DFT results

Calculations on orthorhombic AlInN2 [Pna2_1, no. 33] with HSE06 yield a calculated band gap of 2.78 eV. In the lab, Al0.5In0.5N (alloy, wurtzite, P63mc) shows an optical gap of 2.56 eV (film, sputtered on sapphire, degenerate n-type 10^20-10^21 cm-3, Burstein-Moss shifted).
Calculations on monoclinic AgGdPbS3 [C2/m, no. 12] with r2SCAN yield an electrons per atom (filled shells, Ag 4d) of 9.8, a band centre from the valence band top (filled shells, Ag 4d) of -3.40 eV, an electrons per atom (filled shells, Pb 6s) of 2.0, a band centre from the valence band top (filled shells, Pb 6s) of -7.33 eV, an electrons per atom (filled shells, Pb 6p) of 1.4 and an electrons per atom (filled shells, Gd 5d) of 1.8.
With r2SCAN, we obtain for Nb14AlSn [P4/mmm] a field gradient Vzz (Al) of -0.17 ×10²¹ V/m², a field gradient's asymmetry (Al) of 0.00, a quadrupole coupling size (Al) of 0.598 MHz, a highest NQR line (Al) of 0.179 MHz, a field gradient Vzz (Sn) of -0.05 ×10²¹ V/m² and a field gradient's asymmetry (Sn) of 0.00.
Calculations on Ba6Ga2NF [Fm-3m] with r²SCAN+rVV10 yield a plasma frequency of 2.28 eV, a rms Fermi velocity of 3.31 ×10⁵ m/s, a resistivity times mean free path of 33.5 ×10⁻¹⁶ Ω m² and a spin polarisation of current of -67 %.
Calculations on orthorhombic AuPd3Y4 [Pmm2, no. 25] with r2SCAN yield a shear modulus of 27.8 GPa, a Young's modulus of 75.5 GPa, a Poisson ratio of 0.36, a density of 7.97 g/cm³, a hydrostatic bulk modulus of 88.1 GPa and a universal anisotropy index of 0.35.
Calculations on monoclinic CuNa4O8Pd3 [C2/m, no. 12] with r2SCAN yield an electron effective mass of 5.80 m_e.
Calculations on orthorhombic Cl4FeNa2 [Pbam, no. 55] with r²SCAN+U yield an elastic constant (C11) of 55.4 GPa, an elastic constant (C12) of 24.3 GPa, an elastic constant (C13) of 17.5 GPa, an elastic constant (C22) of 42.0 GPa, an elastic constant (C23) of 22.9 GPa and an elastic constant (C33) of 55.0 GPa.
Calculations on orthorhombic Mn2NiPt5 [Pbam, no. 55] with r2SCAN yield a formation energy of -0.49 eV/atom.
Calculations on MnGeO4 [Cmmm] with r²SCAN+U yield an electron mass (along a) of 0.26 m_e, an electron mass (along b) of 0.75 m_e and an electron mass (along c) of 0.95 m_e.
With r2SCAN, we obtain for monoclinic AsNi2Zn [P2_1/c, no. 14] an interband ε2 (0.5 eV) of 60, an interband ε2 (0.75 eV) of 47, an interband ε2 (1 eV) of 34, an interband ε2 (1.25 eV) of 26, an interband ε2 (1.5 eV) of 26 and an interband ε2 (2 eV) of 19.
With r2SCAN, we obtain for trigonal Na4O12Ti5 a nearest neighbours (Ti–O) of 1.83 Å and a nearest neighbours (Na–O) of 2.30 Å.
Calculations on trigonal BiO6TeTi [P-31c, no. 163] with r2SCAN yield a formation energy of -1.80 eV/atom.
Calculations on orthorhombic CGeHf3 [Cmcm, no. 63] with r2SCAN yield a unscreened plasma energy of free electrons of 4.10 eV, a least unscreened plasma energy over polarisations of 3.26 eV, a lowest plasmon of 19.11 eV, a sunlight absorbed by an opaque piece of 50 %, a daylight through a 10 nm film of 32 % and a width of hyperbolic range of 0.00 eV.
Calculations on monoclinic In5Sn6 [C2/m, no. 12] with r2SCAN yield a plasma frequency of 5.36 eV, a rms Fermi velocity of 8.59 ×10⁵ m/s, a resistivity times mean free path of 15.7 ×10⁻¹⁶ Ω m², a lowest plasma frequency of 5.19 eV, a highest plasma frequency of 5.48 eV and a resistivity times mean free path along best axis of 15.2 ×10⁻¹⁶ Ω m².
Calculations on triclinic C18H15BrNO3P [P-1, no. 2] with HSE06 yield a calculated least direct gap of 4.77 eV and a calculated band gap with spin-orbit coupling of 4.75 eV.
Calculations on monoclinic C8H8CuN4NaO2Se4 [P2_1/c, no. 14] with r²SCAN+rVV10 yield a formation energy of -0.20 eV/atom.
With HSE06, we obtain for CsNaPbO3 [Cmcm] a calculated band gap of 2.44 eV.
With r2SCAN, we obtain for NbZn3Ga3 [R-3m] a states at the Fermi level of 0.20 per eV per atom.
With r²SCAN+U, we obtain for monoclinic Cl2Cu3F6Ti [C2/m, no. 12] a volume of 16.3 Å³/atom.
Calculations on tetragonal GeNb14Ta [P4/mmm, no. 123] with r2SCAN yield a states at Fermi level with spin-orbit coupling of 1.20 per eV per atom.
Calculations on tetragonal La2PSb2Sc2 [I4/mmm, no. 139] with r²SCAN+rVV10 yield an interband ε2 (0.5 eV) of 38, an interband ε2 (0.75 eV) of 18, an interband ε2 (1 eV) of 12, an interband ε2 (1.25 eV) of 12, an interband ε2 (1.5 eV) of 9.9 and an interband ε2 (2 eV) of 8.5.
With r²SCAN+rVV10, we obtain for orthorhombic IrSr3 [Cmcm, no. 63] an interband ε2 (3 eV) of 7.3 and an interband ε2 (5 eV) of 2.8.
With r²SCAN+rVV10, we obtain for orthorhombic zirconium chloride [Pca2_1, no. 29] an elastic constant (C11) of 39.6 GPa, an elastic constant (C12) of 10.5 GPa, an elastic constant (C13) of 4.2 GPa, an elastic constant (C22) of 21.4 GPa, an elastic constant (C23) of 5.4 GPa and an elastic constant (C33) of 23.5 GPa.
With r2SCAN, we obtain for LaPd3Si2 [C2/m] a bulk modulus of 133 GPa.
With r2SCAN, we obtain for tetragonal AuBi2Pd9 [P4/mmm, no. 123] an elastic constant (C11) of 185 GPa, an elastic constant (C12) of 137 GPa, an elastic constant (C13) of 135 GPa, an elastic constant (C33) of 182 GPa, an elastic constant (C44) of 57.9 GPa and an elastic constant (C66) of 53.9 GPa.
With r2SCAN, we obtain for hexagonal CoGaU [P-62m, no. 189] an electrons per atom (filled shells, U 6d) of 3.0, a band centre from the Fermi level (filled shells, U 6d) of -2.72 eV, an electrons per atom (filled shells, U 5f) of 2.9, a band centre from the Fermi level (filled shells, U 5f) of -0.92 eV, an electrons per atom (filled shells, Co 3d) of 7.8 and a band centre from the Fermi level (filled shells, Co 3d) of -1.96 eV.
Calculations on monoclinic C4H6O4 [P2_1/c, no. 14] with r²SCAN+rVV10 yield an elastic constant (C46) of -1.2 GPa.
With HSE06, we obtain for monoclinic Ca2Mn3O8 [C2/m, no. 12] a sizes of the largest moments within atomic spheres (Mn) of 2.65 μB. When Ca2Mn3O8 (C2/m) is measured, the ordered moment is 2 μB (for Mn, 4 K, neutron powder diffraction).
With r²SCAN+rVV10, we obtain for tetragonal Br4CaRbTl [I4mm, no. 107] a mean Bader basin volume (Rb) of 30.6 Å³, a mean Bader basin volume (Tl) of 36.7 Å³, a mean Bader basin volume (Ca) of 12.8 Å³ and a mean Bader basin volume (Br) of 42.4 Å³.
Calculations on the 121Sb nuclear gamma resonance (NGR) spectrum of tetragonal AcCdOSb [P4/nmm, no. 129] with r2SCAN yield an isomer shift against InSb (Sb) of 0.46 mm/s, a quadrupole coupling (Sb) of -3.45 mm/s, a field gradient Vzz (Sb) of 7.86 ×10²¹ V/m² and a field gradient's asymmetry (Sb) of 0.00.
Calculations on orthorhombic BaCuO6Se2 [Pmn2_1, no. 31] with r²SCAN+U yield a calculated band gap of 1.93 eV.
Calculations on Hf2PS [R3m] with r2SCAN yield a field gradient Vzz (P) of 0.19 ×10²¹ V/m², a field gradient's asymmetry (P) of 0.00, a field gradient Vzz (S) of 0.97 ×10²¹ V/m², a field gradient's asymmetry (S) of 0.00, a quadrupole coupling size (S) of 1.63 MHz and a highest NQR line (S) of 0.814 MHz.